Calculated properties

compound & space group & system & functional & remark & result & lab value \\
\hline
TiV2NbO8 & C2/m & - & DFT-PBE & - & formation energy -2.6 eV per atom & - \\
ordered Cd0.5Zn0.5S0.5Se0.5 & P3m1 & under 2 GPa pressure & DFT-PBE & - & lowest optical phonon at the zone centre (negative if imaginary) 31.17 cm⁻¹ & - \\
Sc2GaN3 & P-3m1 & in the unit cell of Sc2InN3 & hybrid DFT (HSE06) & - & calculated band gap 2.0 eV & - \\
W3ZrS4Se4 & P-6m2 & +1.2% (0001) biaxial strain & optB88-vdW & - & volume 21 Å³ per atom & - \\
aluminium nitride & Fm-3m & +2% [111] uniaxial strain, lateral dimensions fixed & MEAM (force field) & - & lowest optical phonon at the zone centre (negative if imaginary) 396.9 cm⁻¹ & - \\
Na2CrFeF6 & C2/m & -2% biaxial strain in the (001) plane & DFT-PBE & - & lattice constant a 10.16 Å; lattice constant b 3.147 Å; lattice constant c 7.606 Å; density 3.659 g/cm³; mean distance to the nearest neighbour 2.112 Å; shortest distance from F to its first shell of neighbours 1.969 Å & - \\
orthorhombic palladium disulfide & Pbca & - & DFT-PBE & - & density of states within about 0.4 eV of the Fermi level 0.169 states/eV per atom & - \\
In3SbTe6 & R3m & - & r2SCAN+D4 & doubtful: it includes the strain energy of another functional's geometry & formation energy -0.3 eV per atom & - \\
O'3-sodium nickel dioxide & C2/m & - & WC+U & - & net magnetic moment 0.2 μB per atom & - \\
CaAl2TiO6 & P4/mmm & - & DFT (r2SCAN) & - & density 4.151 g/cm³; mean distance to the nearest neighbour 1.946 Å; lattice constant a 3.621 Å; lattice constant c 7.260 Å; mean distance from the Ca site to its 12 nearest neighbours 2.671 Å & - \\
zinc-blende gallium monophosphide & - & - & DFT (LDA) & - & volume 20 Å³ per atom & volume = 20.24 Å³/atom (diffraction) \\
B6N5P & Cm & -2% (010) biaxial strain & DFT (r2SCAN) & - & volume 7 Å³ per atom & - \\
Sr2HfSnO6 & I4/m & - & DFT (LDA) & - & lowest optical phonon at the zone centre (negative if imaginary) -71.65 cm⁻¹ & - \\
rutile manganous fluoride & P42/mnm & - & DFT (LDA) & - & mean electron effective mass 1.02 electron masses & - \\
zirconium(IV) silicate & Pmc21 & - & DFT (r2SCAN) & - & calculated band gap 5.0 eV & ZrSiO4 (body-centred tetragonal, I41/amd): band gap = 6.5 eV (approximate) \\
ordered CdSn0.5Ge0.5O3 & R3 & +0.5% (0001) biaxial strain & PBE+D3+SOC & - & hole mass (harmonic mean over directions) 2.146 m_e & - \\
Sc2ZnGeO6 & P-6m2 & - & rigid-ion Morse (force field) & without LO-TO splitting & highest zone-center phonon frequency 839 cm⁻¹ & - \\
InBNAs & P-6m2 & - & PBE+D3(BJ) & - & density 4.957 g/cm³; mean distance to the nearest neighbour 2.011 Å; lattice constant a 3.483 Å; lattice constant c 6.840 Å; mean distance from the In site to its 3 nearest neighbours 2.011 Å & - \\
AlB3N4 & P-4m2 & -3% biaxial strain in the (110) plane & DFT (LDA) & - & volume 7 Å³ per atom & - \\
ordered Si0.5Ge0.5 & P63/mmc & - & DFT-PBE & - & density 4.542 g/cm³; mean distance to the nearest neighbour 2.643 Å; lattice constant a 3.817 Å; lattice constant c 5.835 Å; shortest distance from Si to another atom 2.643 Å & - \\
BC8 germanium & - & - & LAK & - & density of states within about 0.2 eV of the Fermi level 0.091 states/eV per atom & - \\
MnFe6Pt & P4/mmm & uniaxially strained by +0.5% along [110] & DFT-PBEsol & - & mean transverse strain -0.175 % & - \\
AlCNi3 & Pm-3m & - & MACE-MPA-0 (machine-learned potential) & - & lowest optical phonon at the zone centre (negative if imaginary) 54.37 cm⁻¹ & - \\
wurtzite CdSe & P63mc & +2% uniaxial strain along [0001] & DFT-PBEsol & - & calculated smallest direct gap 0.462 eV & unstrained CdSe (P63mc): band gap = 1.7 eV (bulk) \\
CdSnSb2 & R3m & -1.5% biaxial strain in the (0001) plane & DFT-PBE & - & density of states within about 0.2 eV of the Fermi level 0.241 states/eV per atom; mean Fermi velocity 4.621 10⁵ m/s; energy relative to the unstrained cell 3.949 meV/atom; mean in-plane stress, positive in tension -1.164 GPa & - \\
Zr6PdZn & Pm-3 & - & SevenNet-0 (machine-learned potential) & - & bulk modulus 98 GPa & - \\
γ-H2CdO2 & - & uniaxially strained by -1% along [100] & HSE06@PBE & - & calculated smallest direct gap 3.318 eV & - \\
NbFe2As12 & C2/c & - & DFT-PBE & - & formation energy -0.2 eV per atom & - \\
α-caesium tin bromide & - & uniaxially strained by -1% along [110] & PET-OMat-S (machine-learned potential) & - & energy relative to the unstrained cell 0.201 meV/atom; uniaxial stress, positive in tension -0.159 GPa & - \\
RhAuPb4 & I422 & uniaxially strained by +1.6% along [110] & DFT-PBE & - & density of states within about 0.2 eV of the Fermi level 0.517 states/eV per atom; energy relative to the unstrained cell 1.090 meV/atom; uniaxial stress, positive in tension 0.837 GPa & - \\
TeMoO6 & - & ultrathin sheet, +4.5% equibiaxial in-plane strain & DFT-PBE & - & density of states within about 0.2 eV of the Fermi level 0.318 states/eV per atom; energy relative to the unstrained cell 21.12 meV/atom; mean in-plane stress, positive in tension 3.096 N/m & - \\
scacchite (MnCl2) & R-3m & - & mBJ & not the ground state & calculated band gap 3.2 eV & - \\